Calculated properties

Within LDA, RbAu₅ (P6/mmm) (+1.8% shear strain between [1-100] and [11-20]) is found to have a DOS within ~0.2 eV of EF of 0.207 states/eV per atom, a strain energy of 0.807 meV per atom and a shear stress τ of 0.687 GPa.

Within PBEsol, Ti₂NbRu₃ (P4/mmm) is found to have a DOS within ~0.2 eV of EF of 0.548 states/eV per atom, a free-carrier plasma energy averaged over all directions of 4.130 eV, a ħω_p,ab of 4.625 eV, a c-axis Drude plasma frequency of 2.894 eV, a ρ0λ averaged over transport directions of 13.86 10⁻¹⁶ Ω m² and a ρ0λ within the basal plane of 11.32 10⁻¹⁶ Ω m².

Ag₂CuSn (Pmm2) (+1% biaxial strain in the (001) plane) was studied in PBE (remark: doubtful: the k-mesh, or the interpolation on it, may be too coarse), where its DOS within ~0.2 eV of EF equals 0.266 states/eV per atom.

MnTi₂ZrO₆ (R3) was studied in PBEsol (remark: doubtful), where its DOS within ~0.2 eV of EF equals 0.273 states/eV per atom, its spin polarization P close to the Fermi level equals -84.97 % and its maximum site-projected spin moment equals 4.077 μB.

Within PBEsol, NbNF (Pmn2₁) is found to have a DOS within ~0.2 eV of EF of 0.383 states/eV per atom.

Within PBEsol+D3(BJ), CuS (copper(II) sulfide) (P4₂/mmc) is found to have a DOS within ~0.2 eV of EF of 0.378 states/eV per atom and an average band velocity magnitude at EF of 6.440 10⁵ m/s.

NbGe (F4̄3m) was studied in PBEsol, where its DOS within ~0.2 eV of EF equals 1.090 states/eV per atom and its average band velocity magnitude at EF equals 3.095 10⁵ m/s.

B2 CaCd was studied in PBE, where its DOS within ~0.2 eV of EF equals 0.676 states/eV per atom and its average band velocity magnitude at EF equals 6.890 10⁵ m/s.

Within PBE, LaCrGe3 (P63/mmc) (+1.5% uniaxial strain along [11-20]) is found to have a DOS within ~0.2 eV of EF of 0.386 states/eV per atom, a spin polarization P close to the Fermi level of -40.78 %, a maximum site-projected spin moment of 1.575 μB, a strain energy of 2.138 meV per atom and a uniaxial stress (+ tensile, − compressive) of 2.521 GPa. When unstrained LaCrGe3 (hexagonal BaNiO3-type, P63/mmc) is measured, the ordered moment is 1.25 μB (for Cr).

LiNi₂Sn (Fm3̄m) (-2% biaxial strain in the (110) plane) was studied in PBE, where its DOS within ~0.2 eV of EF equals 0.609 states/eV per atom, its average band velocity magnitude at EF equals 5.312 10⁵ m/s, its strain energy equals 6.970 meV per atom and its direction-averaged in-plane stress σip (positive for tension) equals -4.267 GPa.

Li₂NbSe₂ (P4̄m2) (on the lattice of Li2CrSe2) was studied in LDA, where its DOS within ~0.2 eV of EF equals 1.054 states/eV per atom.

Within SCAN, Sn4C3Ge (P3m1) (at 4 GPa) is found to have a DOS within ~0.2 eV of EF of 0.228 states/eV per atom.

PbMoSe₄ (P3m1) (on the lattice of SnMoSe4) was studied in MS2, where its DOS within ~0.2 eV of EF equals 0.671 states/eV per atom.

Within PBEsol, Mg₂AgSn₂ (I4₁/amd) (+1.5% biaxial strain in the (100) plane) is found to have a DOS within ~0.2 eV of EF of 0.425 states/eV per atom and a direction-averaged in-plane stress σip (positive for tension) of 1.097 GPa.

Cu3In4 (I4/mmm) (+3% biaxial strain in the (100) plane) was studied in r2SCAN, where its DOS within ~0.2 eV of EF equals 0.359 states/eV per atom, its strain energy equals 7.638 meV per atom and its direction-averaged in-plane stress σip (positive for tension) equals 1.966 GPa.

CrB₄ (chromium tetraboride) (Immm) (+2% biaxial strain in the (010) plane) was studied in PBEsol, where its DOS within ~0.2 eV of EF equals 0.114 states/eV per atom, its strain energy equals 13.56 meV per atom and its direction-averaged in-plane stress σip (positive for tension) equals 14.92 GPa.

beta-iron monoboride (Pnma) was studied in PBE, where its DOS within ~0.2 eV of EF equals 0.785 states/eV per atom, its spin polarization P close to the Fermi level equals -72.00 % and its maximum site-projected spin moment equals 1.198 μB. When it is measured, the ordered moment is 1.1 μB (for Fe, 4 K, magnetisation).

Within LDA, GeSi2C2 (R3m) (+1.6% biaxial strain in the (0001) plane, other dimensions held) is found to have a DOS within ~0.2 eV of EF of 0.121 states/eV per atom.

Within MS2, Nb₂CSi (Pmmn) (at 8 GPa) is found to have a DOS within ~0.2 eV of EF of 0.507 states/eV per atom.

Within PBEsol, RuIrSi₄ (R3̄m) is found to have a DOS within ~0.2 eV of EF of 0.544 states/eV per atom.

Within PBEsol, NaAuH₂O₂ (Pm) (on the lattice of NaAgH2O2) is found to have a DOS within ~0.2 eV of EF of 0.121 states/eV per atom.

Within PBE, Nb6AlSb (Pm-3) (+1% uniaxial strain along [111]) is found to have a DOS within ~0.2 eV of EF of 1.378 states/eV per atom, a strain energy of 0.428 meV per atom and a uniaxial stress (+ tensile, − compressive) of 1.047 GPa.

Y₂PdInSn₄ (P4/mmm) was studied in LAK, where its DOS within ~0.2 eV of EF equals 0.436 states/eV per atom.

Within PBEsol, Hg4PTe2Br (Pmm2) is found to have a DOS within ~0.2 eV of EF of 0.012 states/eV per atom.